r2SCAN gives AgGdLa2 (space group I4/mmm) a formation energy of -0.1 eV per atom.

PET-OMAD-S (machine-learned potential) predicts that Al3Cd2 (space group P-3m1) (remark: without LO-TO splitting) has a highest-frequency Γ mode without LO–TO splitting of 227 cm-1.

MACE-MPA-0 (machine-learned potential) predicts that ZnCd2Mg2O5 (space group Cm) has a B_0 of 99 GPa.

HISS predicts that Ni3CoMgO8 (space group R-3m) (biaxially strained by -1.5% in the (11-20) plane) (remark: doubtful: the cells may differ in a second way, such as a distortion that only some of them made, so their differences needn't come from the stated change) has a density of electronic states g(E) within roughly 0.4 eV on either side of the Fermi level of 0.252 states/eV per atom, an E_strain of -1.661 meV atom⁻¹ and a mean in-plane stress σ_∥ (positive = tensile) of -4.772 GPa.

HSE06 gives Fe2Ir7 (space group P-31m) (remark: not the ground state) a density of electronic states g(E) within roughly 0.2 eV on either side of the Fermi level of 0.487 states/eV per atom, a spin polarisation in the vicinity of the Fermi level of 1.52 % and a largest local magnetic moment (spin contribution) of 3.640 Bohr magnetons.

PBEsol predicts that InCu3Ag (space group P-1) has a formation energy of 0.0 eV per atom.

TASK predicts that MnNaO2 (space group P-1) (in the AgMnO2 lattice) has a largest local magnetic moment (spin contribution) of 3.786 Bohr magnetons. Experiment gives unstrained MnNaO2 (P-1) an ordered moment of 2.92 μB (for Mn, neutron powder diffraction).

GAM gives Hg3TeSe2 (space group Cmc21) (-1% uniaxial deformation along [001]) a V/N of 35 Å³ per atom.

rVV10 gives C10H12N4O5Te (space group P1) a formation energy of -0.4 eV per atom.

optPBE-vdW predicts that C20H8N2S4 (space group P21) (at 3 gigapascals) has a V/N of 11 Å³ per atom. In the lab, C20H8N2S4 (P21) at ambient pressure shows a volume of 12.16 Å³/atom (298 K, diffraction).

PBEsol+D3 predicts that C9H7N3OTe (space group P-1) has a computed lowest direct bandgap of 1.840 eV.

optB86b-vdW predicts that Ti4VIn3 (space group I4/mmm) (+3% uniaxial strain along [100], other dimensions held) has a density of electronic states g(E) within roughly 0.2 eV on either side of the Fermi level of 0.671 states/eV per atom.

LMBJ predicts that Y2ScAlN4 (space group Cmmm) has an electron band mass of 0.37 m0.

PBEsol gives BiAlRbH (space group P3m1) (remark: doubtful) a static dielectric constant of 14.

TPSS predicts that LaPd2 (space group Fd-3m) (on the lattice of YbPd2) has a density of electronic states g(E) within roughly 0.2 eV on either side of the Fermi level of 0.523 states/eV per atom.

HSE06 predicts that PbTiAs2O8 (space group C2/m) has a formation energy of -1.8 eV per atom.

r2SCAN gives Pd2Pt6Si (space group Immm) a longest Si–X distance (X = first-shell neighbor) of 2.741 Å.

PBEsol+DMFT predicts that Li2InMnSe4 (space group P2/m) has a largest screened d-shell local moment in the paramagnetic phase of 4.078 Bohr magnetons and a largest equal-time local magnetic moment of any d shell of 4.185 Bohr magnetons.

PBEsol predicts that Pb3ZnPt4Y2 (space group P-4m2) (in the Y2Pt4ZnGa3 lattice) has a density of electronic states g(E) within roughly 0.2 eV on either side of the Fermi level of 0.506 states/eV per atom.

SevenNet-l3i5 (machine-learned potential) gives Mo2Zr2CN3 (space group Imm2) a V/N of 12 Å³ per atom.

r2SCAN gives Li3Ag5 (space group P4/mmm) (at 6 gigapascals) a V/N of 16 Å³ per atom.

vdW-DF3-opt1 gives Al3Ir2RuSc3 (space group P-62m) ([0001] axis strained by -3.6%, remaining dimensions unchanged) a density of electronic states g(E) within roughly 0.2 eV on either side of the Fermi level of 0.766 states/eV per atom, an E_strain of 12.32 meV atom⁻¹ and a uniaxial tensile stress (negative in compression) of -6.944 GPa.

r2SCAN gives ordered Hg0.25Zn0.75Se (space group I-42m) a computed band gap of 1.1 eV.

Hartree-Fock predicts that Zn2CuGaSe4 (space group Pmm2) has a computed band gap of 7.3 eV.

MS2 predicts that Rb2LiCrH6 (space group P-3m1) has a largest local magnetic moment (spin contribution) of 2.657 Bohr magnetons.

PBEsol predicts that Cd3ZnSeTe3 (space group R3m) has a V/N of 31 Å³ per atom.

r2SCAN predicts that CuCa2Ge2 (space group C2/m) has a density of electronic states g(E) within roughly 0.2 eV on either side of the Fermi level of 0.302 states/eV per atom.

r2SCAN gives MnBa2P2O8 (space group C2/m) a largest local magnetic moment (spin contribution) of 4.296 Bohr magnetons.

MS1 gives Pd2CoMo (space group P4/mmm) a density of electronic states g(E) within roughly 0.2 eV on either side of the Fermi level of 1.144 states/eV per atom, an avg. Fermi velocity v_F of 2.642 10⁵ m/s, a spin polarisation in the vicinity of the Fermi level of 18.29 % and a largest local magnetic moment (spin contribution) of 1.697 Bohr magnetons.

HSE03 predicts that Cs2AuH5 (space group I4mm) (-3% biaxial strain in the (001) plane, other dimensions held) has a computed lowest direct bandgap of 2.007 eV and a directional harmonic mean hole mass ⟨1/m_h*⟩⁻¹ of 1.288 m0.

r2SCAN gives Zn2MgSe3 (space group I-4m2) (remark: doubtful: it includes the strain energy of another functional's geometry) a formation energy of -1.0 eV per atom.

PET-OMat-S (machine-learned potential) gives BaMg2AsBi (space group Cm) (Cm order with 61% unlike pairs) a V/N of 31 Å³ per atom.